Calculated properties

## ZnCdS2 (space group I-42d)
r2SCAN results
remark: without LO-TO splitting
top optical phonon: 316 cm⁻¹

## tetragonal BeCuAuSiSe4 (space group I-4)
PBEsol results
shear modulus (Hill average): 24.51 GPa
Young's modulus (Hill average): 66.25 GPa
highest zone-centre vibration of the computed cell: 493.6 cm⁻¹
Poisson's ratio (Hill average): 0.352
longitudinal speed of sound in a polycrystal: 4.157 km/s
transverse speed of sound in a polycrystal: 1.988 km/s

## tetragonal Sc2RhNi (space group P4/mmm)
PBEsol results
bulk modulus: 134 GPa

## In5Ga2P3As4 (space group R3m)
HSE06 results
remark: doubtful: it includes the strain energy of another functional's geometry
energy of formation: -0.35 eV per atom

## rhombohedral CdZnIn4O8 (space group R3m)
PBEsol results
bulk modulus: 146 GPa

## orthorhombic Zr3GeO8 (space group Pmmm)
r2SCAN+D3(BJ) results
volume: 12.0 Å³ per atom
experimental value: Zr3GeO8 (I-42m): volume 10.91 Å³/atom (diffraction)

## RbLaPbF6 (space group P3)
PBEsol results
hole mass (harmonic mean over directions): 3.883 m_e
shear modulus (Hill average): 23.84 GPa
Young's modulus (Hill average): 62.62 GPa
elastic constant C11: 89.00 GPa
elastic constant C12: 44.94 GPa

## cubic InGe (space group Fd-3m)
HSE06 results
remark: doubtful: it includes the strain energy of another functional's geometry
energy of formation: 0.31 eV per atom